At the rigid-ion Morse (force field) level, ZnSnO₃ (zinc tin oxide) (space group No. 161) (+2% biaxial strain in the (0001) plane) shows a strain energy E_s of 8.898 meV per atom and a mean in-plane normal stress in the tension-positive convention of 6.314 GPa.

According to revPBE, TiVO₄ (titanium vanadium oxide) (space group No. 14) (remark: doubtful: it includes the strain energy of another functional's geometry) has a configurational energy (Pmn21 ordering taken as zero) of 9.814 meV per atom.

According to DFT (r2SCAN), CdZnO2 (space group R-3m) (on the lattice of MgZnO2) has a nearest-neighbor distance averaged over all atoms of 2.096 Å and a mean distance between the cadmium site and the 6 closest atoms of 2.202 Å.

At the DFT (PBE) level, the Ta-Nb-Co compound TaNbCo₆ (space group No. 123) (+1.8% shear strain between [110] and [001]) shows a nearest-neighbor distance averaged over all atoms of 2.550 Å, a shortest bond length from Co to its first coordination sphere of 2.549 Å and a first-shell Co bond distance (max.) of 2.586 Å.

According to DFT (PBEsol), Pb₂ZrHfO₆ (lead zirconium hafnium oxide) (space group No. 25) (+2% biaxial strain in the (001) plane) (remark: doubtful) has a directionally averaged hole effective mass (harmonic mean) of 0.612 m_e.

At the DFT (PBEsol) level, the Sc-Zr-Ga compound ScZrGa₂ (space group No. 47) (+2% biaxial strain in the (001) plane) shows a first-shell Sc bond distance (max.) of 3.105 Å and a strain perpendicular to the (001) plane of -2.132 %.

Measurements on RbAlO2 (Fd-3m) find a = 7.91 Å (diffraction). At the DFT (PBE) level, RbAlO2 (space group Fd-3m) shows a cell length a of 8.115 Å, a density ρ of 3.591 g/cm³, a nearest-neighbor distance averaged over all atoms of 2.159 Å, a shortest bond length from Al to its first coordination sphere of 1.757 Å and a first-shell Al bond distance (max.) of 1.757 Å.

At the DFT-LDA level, Ge3 N8 Si3 (space group No. 44) (+1.5% biaxial strain in the (001) plane) shows a low-frequency dielectric constant of 14.4.

According to rev-vdW-DF2, I4 S1 Se1 (space group No. 65) (at 0.5 GPa) has a mean atomic volume of 37.4 Å^3/atom.

According to DFT (PBEsol), the Al-Ni compound AlNi (space group No. 166) (on the lattice of AlCu) has a net spin moment of 0.00 Bohr magnetons per atom.

At the DFT (PBE) level, Sc₃In₂N₅ (scandium indium nitride) (space group No. 139) shows a stiffness matrix element C33 of 292.7 GPa and a stiffness matrix element C44 of 135.1 GPa.

According to DFT (r2SCAN), MgSn4O5 (space group R3m) (remark: doubtful: it includes the strain energy of another functional's geometry) has an enthalpy of formation of -1.34 eV/atom.

At the PET-OMAD-S (machine-learned potential) level, C4 Si1 Ta3 (space group No. 215) (+1.5% shear strain between [001] and [110]) shows a strain energy E_s of 0.648 meV per atom and a shear stress σ_s of 1.170 GPa.

According to PET-OMat-S (machine-learned potential), zinc-blende ZnS (space group F-43m) has a ΔE (vs. P3m1 phase) of -0.55 meV per atom.

According to DFT (PBEsol), Ge2Si3 (space group Cm) (-2% biaxial strain in the (010) plane) has a cell length a of 12.71 Å, a b-axis lattice constant of 3.959 Å, a c lattice constant of 9.391 Å, a density ρ of 3.708 g/cm³, a nearest-neighbor distance averaged over all atoms of 2.345 Å and a shortest bond length from Si to its first coordination sphere of 2.317 Å.

At the MACE-MPA-0 (machine-learned potential) level, Ba₃HfSn₂O₉ (barium hafnium tin oxide) (space group No. 123) shows a K_0 of 141 GPa.